Within PBEsol+DMFT, IrCo6Ni in P-6m2 is found to have a largest screened d-shell local moment in the paramagnetic phase of 0.684 μB and a max. d-shell μ_inst of 1.595 μB. The (10-11) surface of Ti4C in R-3m (5.1 Å film) was studied in DFT-PBEsol, where its work function Φ equals 3.77 eV. Within DFT (LDA), Cd_Ga (next to 4 As) in ordered GaAs0.8Sb0.2 in I-4 (1 in every 20 substituted) (remark: doubtful: it includes the strain energy of another functional's geometry) is found to have a ΔE_sub of 0.85 eV. In experiments on bulk RuAl2 (Fddd), the band gap is 0.3 eV (polycrystal, 95% dense, Arrhenius fit of resistivity above 500 K). The (010) surface of RuAl2 in Fddd (6.0 Å film) was studied in PBEsol+DMFT, where its calculated energy band gap equals 0.00 eV. The (10-10) surface plane of GdLa2O3 in P-3m1 (thickness t = 12.2 Å) was studied in DFT-HSE06, where its work function Φ equals 3.06 eV. Within DFT-HSE06, the (001) surface of Zr8CN2 in C2/m (9.7 Å film) is found to have a calculated energy band gap of 0.00 eV. C_N (site 2 of 5) in AlN (aluminum nitride) in R3m (1 in every 35 substituted) was studied in DFT-PBEsol, where its ΔE_sub equals 5.15 eV. A neutral As interstitial in Ni5GeAs in P4/mmm (28-atom cell) was studied in HSEsol, where its electronic density of states near the Fermi level (within about 0.4 eV) equals 0.423 states/eV per atom.